- tetragonal Ga2AgLiS4 [I-42m, tetragonal], (001)-plane biaxial strain: -1.2%: rSCAN calculated bandgap 2.01 eV
- rhombohedral Cu2O (copper(I) oxide) [R-3m, rhombohedral]: HSE06 calculated minimum direct band gap 2.655 eV; vs observed: Cu2O (cuprite, Pn-3m): band gap = 2.17 eV (single crystal, 1.2 K, optical absorption)
- monoclinic SnSiO4 [P2, monoclinic]: PBE effective mass of electrons 0.47 m0
- hexagonal CaSi (calcium monosilicide) [P63/mmc, hexagonal]: PBE+D3(BJ) density of electronic states g(E) within roughly 0.2 eV on either side of the Fermi level 0.335 states/eV per atom, mean magnitude of the group velocity on the Fermi surface 9.720 10⁵ m/s, energy per atom referenced to the Cmcm structure 518.0 meV per atom
- Fe7Co5Ni2 [P2/m]: EAM (force field) volume 11.4 Å^3/atom
- hexagonal Pt2Ge [P63/mmc, hexagonal], pressurized to 15 GPa: r2SCAN+rVV10 calculated bandgap 0.00 eV
- orthorhombic VTaSe5 [Pmm2, orthorhombic]: PET-MAD-S 1.6 (machine-learned potential) bulk modulus B0 14 GPa
- trigonal CrLiPBr [P3m1, trigonal], +4.5% biaxial strain parallel to (0001), zero out-of-plane strain: HSE06 magnetization M 0.75 μB/atom